At the MACE-MPA-0+D3(BJ) (machine-learned potential) level, In2AlPAs2 (space group Cm) shows a volume per atom of 25.5 A^3/atom. According to PBEsol, HfZrTa3NbC6 (space group Cm) has a volume per atom of 11.4 A^3/atom. According to PBE, Mn2CoNi (space group Pmmm) (under an applied pressure of 4 GPa) has a volume per atom of 11.0 A^3/atom. At the PET-OMat-S (machine-learned potential) level, CuCoNi2 (space group F-43m) shows a volume per atom of 11.1 A^3/atom. At the PBE level, B5P2As2Sb (space group I-4m2) shows a volume per atom of 13.9 A^3/atom. At the PBEsol level, TiTaCo6 (space group P4/mmm) (+2% uniaxial strain along [100]) shows a volume per atom of 11.3 A^3/atom. At the PBE level, MgY4ScIr2 (space group R-3m) shows a volume per atom of 22.8 A^3/atom. According to PBEsol, PdNi6Al (space group P4/mmm) (+1.6% (001) biaxial strain) has a volume per atom of 11.3 A^3/atom. At the MACE-MPA-0 (machine-learned potential) level, Gd2AsO2 (space group I4/mmm) shows a volume per atom of 18.9 A^3/atom. At the PBEsol level, PbTiO2Se (space group P4mm) shows a volume per atom of 17.4 A^3/atom. At the LDA level, SnPb3C2Ge2 (space group P3m1) shows a volume per atom of 22.5 A^3/atom. According to MACE-MPA-0 (machine-learned potential), TaMoC2 (space group P4/mmm) has a volume per atom of 10.9 A^3/atom. At the PBEsol level, AlP (space group P6_3/mmc) shows a volume per atom of 19.4 A^3/atom. According to SevenNet-0 (machine-learned potential), HfSnSe4 (space group R-3m) has a volume per atom of 25.0 A^3/atom. At the PBE+U level, Eu2Co3Ni9As7 (space group P-6) shows a volume per atom of 14.1 A^3/atom. In the lab, unstrained BaTiO3 (P4mm) shows a volume of 12.85 Å³/atom (diffraction). According to r2SCAN, tetragonal BaTiO3 (space group P4mm) (+0.5% uniaxial strain along [100]) has a volume per atom of 13.0 A^3/atom. According to SevenNet-0 (machine-learned potential), Mg2TiGeO6 (space group R3) has a volume per atom of 10.3 A^3/atom. According to PBE, LaBrCl2 (space group Pm) (+3% [100] uniaxial strain) has a volume per atom of 29.4 A^3/atom. According to GFN1-xTB (tight binding), Ga3AlN4 (space group P3m1) (-1.6% uniaxial strain along [0001]) has a volume per atom of 12.7 A^3/atom. According to MACE-MPA-0+D3(BJ) (machine-learned potential), HfPtS2Se2 (space group P3m1) (+2% [1-100] uniaxial strain) has a volume per atom of 21.6 A^3/atom. According to PBEsol, ordered ZrSi0.5Ge0.5 (space group Pmn2_1) has a volume per atom of 17.8 A^3/atom. At the PBE level, CaCo3Si6 (space group Cmcm) shows a volume per atom of 14.6 A^3/atom. At the PBEsol level, LiBaGaP2 (space group I-4m2) shows a volume per atom of 20.6 A^3/atom. Experiment gives SnO2 (P42/mnm) a volume of 11.92 Å³/atom (diffraction). At the PET-OMAD-S (machine-learned potential) level, pyrite-type SnO2 (space group Pa-3) shows a volume per atom of 11.1 A^3/atom. At the PET-OMAD-S (machine-learned potential) level, MgCo2O4 (space group Pmmn) (-2.4% (100) biaxial strain) shows a volume per atom of 9.1 A^3/atom. According to PBEsol, Si5GeN8 (space group Cc) has a volume per atom of 10.8 A^3/atom. According to r2SCAN+rVV10, PdFe2Co (space group P3m1) has a volume per atom of 12.6 A^3/atom. At the bond-order (force field) level, Cd2TeSe (space group P-4m2) shows a volume per atom of 30.6 A^3/atom. In experiments on Cs2NaYCl6 (Fm-3m), the volume is 30.97 Å³/atom (diffraction). According to PBEsol, Cs2NaYCl6 (space group P4/mmm) (P4/mmm-ordered, unlike-pair fraction 67%) has a volume per atom of 30.5 A^3/atom. At the MACE-MPA-0 (machine-learned potential) level, ordered Hf0.5Zr0.5O2 (space group P-4m2) shows a volume per atom of 11.5 A^3/atom. At the PBE level, Sc2Mn2N3Cl3 (space group P-6m2) shows a volume per atom of 16.3 A^3/atom. At the PBE level, Mn2AlSb (space group P2_1) (+2% [001] uniaxial strain) shows a volume per atom of 15.4 A^3/atom.